When RuMoCN (space group P6$_3$mc, hexagonal) is calculated with WC, the calculated bandgap energy is 0.0 eV.

When CuFeOTe (space group P3m1, trigonal) is calculated with CHGNet 0.3.0 (machine-learned potential) (remark: not the ground state), the atomic volume is 19 Å3/atom.

When NiAl$_7$ (space group I4/mmm, tetragonal) (+1.2% equibiaxial strain in (001)) is calculated with MEAM (force field), the softest optical mode frequency at q = 0 (negative if unstable) is 128.9 cm-1.

When ordered In$_{0.5}$Ga$_{0.5}$N (space group P3m1, trigonal) (-1.5% axial strain in the [1-100] direction) is calculated with PET-MAD-S 1.6 (machine-learned potential), the atomic volume is 13 Å3/atom.

When rutile SnO$_2$ (+2% equibiaxial strain in (001)) is calculated with GGA-PBEsol, the atomic volume is 13 Å3/atom. Measurements on unstrained SnO2 (P42/mnm) find a volume of 11.97 Å³/atom (diffraction).

When zinc-blende InAs (space group F-43m) is calculated with revTPSS, the bulk modulus B is 54 GPa. Experimentally, it has a bulk modulus of 58 GPa.

When WSiC$_2$ (space group Cm, monoclinic) is calculated with SevenNet-0 (machine-learned potential), the formation energy from the elements is 0.1 eV/atom.

We ran GGA-PBE on monoclinic CoGe (space group C2/m, monoclinic) (+2.4% equibiaxial strain in (001)) and found that its density of states within about 0.2 eV of the Fermi energy is 0.626 states/eV per atom.

We ran GGA-PBE on Si$_3$Ge$_2$Sn (space group Imm2, orthorhombic) and found that its calculated bandgap energy is 0.2 eV.

We ran vdW-DF-cx on TiSiO$_4$ (space group P2$_1$/c, monoclinic) and found that its atomic volume is 9 Å3/atom.

We ran MACE-MPA-0 (machine-learned potential) on Au$_2$InSb (space group P2$_1$/m, monoclinic) (remark: without LO-TO splitting) and found that its maximum zone-center phonon frequency (no LO-TO splitting) is 132 cm-1.

When Ru3Co2Ga5 (space group R-3m) (+3% biaxial strain in the (0001) plane) is calculated with r²SCAN (remark: doubtful), the density of states within about 0.2 eV of the Fermi energy is 0.554 states/eV per atom.

When MnPtNi$_2$ (space group Cmmm, orthorhombic) is calculated with MACE-MPA-0 (machine-learned potential) (remark: not the ground state), the softest optical mode frequency at q = 0 (negative if unstable) is 86.50 cm-1.

When HfTa$_3$C$_4$ (space group Pm-3m, cubic) ((111) biaxial strain, ε$_∥$ = +3%, ε$_⊥$ = 0) is calculated with RPBE, the density of states within about 0.2 eV of the Fermi energy is 0.308 states/eV per atom, the energy relative to the unstrained structure is 42.53 meV/atom and the mean in-plane stress (negative in compression) is 18.32 GPa.

When SnC (space group Fm-3m, cubic) is calculated with LDA, the density of states within about 0.2 eV of the Fermi energy is 0.433 states/eV per atom and the mean magnitude of the group velocity on the Fermi surface is 6.695 10⁵ m/s.

We ran GGA-PBE on BaLaZr2O6 (space group Fm-3m) (remark: doubtful) and found that its density of states within about 0.2 eV of the Fermi energy is 0.363 states/eV per atom.

When B20 MnSi (+1.6% axial strain in the [111] direction) is calculated with GGA-PBEsol, the cell length a is 4.486 Å, the crystallographic density D$_x$ is 6.111 g/cm^3, the mean distance to the closest neighbouring atom is 2.266 Å, the min. Si–1NN distance is 2.259 Å, the distance from Si to its farthest first-shell neighbor is 2.804 Å and the avg. transverse strain ε$_T$ is -0.331 %. In the lab, unstrained MnSi (P213) shows a density of 5.9 g/cm³ (given as specific gravity). In the lab, unstrained MnSi (cubic, P213) shows a = 4.557 Å.

We ran PBE+D3(BJ) on In$_4$TeSe$_2$S (space group P3m1, trigonal) (remark: doubtful: the gap is so narrow that the bands may be inverted) and found that its CBM effective mass is 0.06 m0.

We ran GGA-PBE on rock-salt HfC (-1% equibiaxial strain in (001)) and found that its density of states within about 0.2 eV of the Fermi energy is 0.137 states/eV per atom, its energy relative to the unstrained structure is 4.550 meV/atom and its mean in-plane stress (negative in compression) is -6.016 GPa.

We ran GGA-PBE on α-Ti (space group P63/mmc) (+1% biaxial strain in the (0001) plane) and found that its cell length a is 2.963 Å, its length of lattice vector c is 4.601 Å, its crystallographic density D$_x$ is 4.543 g/cm^3, its mean distance to the closest neighbouring atom is 2.867 Å, its min. Ti–1NN distance is 2.867 Å and its distance from Ti to its farthest first-shell neighbor is 2.963 Å. Experiment gives unstrained Ti (P63/mmc) a density of 4.5 g/cm³ (wire). Experiment gives unstrained Ti (hcp, P63/mmc) a = 2.95, c = 4.69 Å (293 K, derived from rounded cell volume and c/a).

We ran PW91 on Ni$_2$Cu$_5$ (space group C2/m, monoclinic) and found that its density of states within about 0.2 eV of the Fermi energy is 0.584 states/eV per atom.

We ran GGA-PBEsol on RbHgH3 (space group Pm-3m) and found that its crystallographic density D$_x$ is 6.888 g/cm^3, its mean distance to the closest neighbouring atom is 2.228 Å, its cell length a is 4.115 Å and its average distance from the Rb site to its 12 nearest neighbors is 2.910 Å.

We ran SCAN on InGa5As3Sb3 (space group Cm) and found that its atomic volume is 27 Å3/atom.

When InMn$_3$Al$_2$O$_9$ (space group Cmc2$_1$, orthorhombic) is calculated with PBE+U, the net spin moment is 0.0 Bohr magnetons per atom.

We ran PET-OMAD-S+D3(BJ) (machine-learned potential) on In$_3$GaAl$_2$Sb$_6$ (space group Cm, monoclinic) and found that its formation energy from the elements is 0.0 eV/atom.

We ran MACE-MPA-0 (machine-learned potential) on a sheet of WTe2 and found that its softest optical mode frequency at q = 0 (negative if unstable) is 114.9 cm-1.

We ran MACE-MPA-0 (machine-learned potential) on Y$_4$InN$_5$ (space group R-3m, rhombohedral) and found that its bulk modulus B is 155 GPa.

We ran HSE06@PBE on AlTaO$_4$ (space group C2/c, monoclinic) ((001) biaxial strain, ε$_∥$ = +2.25%, ε$_⊥$ = 0) and found that its calculated minimum vertical band gap is 5.276 eV.

We ran MS2 on NbTaTi$_2$Si$_4$ (space group Pmmm, orthorhombic) and found that its density of states within about 0.2 eV of the Fermi energy is 0.417 states/eV per atom.

When ordered Si$_{2.5}$Ge$_{0.5}$C$_2$ (space group I-4, tetragonal) ((001) biaxial strain, ε$_∥$ = +1%, ε$_⊥$ = 0) is calculated with rev-vdW-DF2, the calculated minimum vertical band gap is 1.196 eV.

We ran TPSS on VReS2Te2 (space group No. 187) (remark: doubtful: it includes the strain energy of another functional's geometry) and found that its formation energy from the elements is -0.3 eV/atom.

We ran MACE-MPA-0 (machine-learned potential) on FeNiCdZn (space group Pmm2, orthorhombic) (-2.4% equibiaxial strain in (001)) and found that its energy relative to the unstrained structure is 8.037 meV/atom and its mean in-plane stress (negative in compression) is -3.717 GPa.